Calculated properties

Compound; Symmetry; System; observed; Functional; Result
zinc-blende ZnS; F-43m; -; volume = 19.09 Å³/atom (diffraction); PET-OMat-S (machine-learned potential); average volume per atom 20.2 Å³ per atom
MgZn2O3; P3m1; +0.75% biaxial strain in the (0001) plane; -; PBE; strain component in the direction normal to (0001) -0.750 %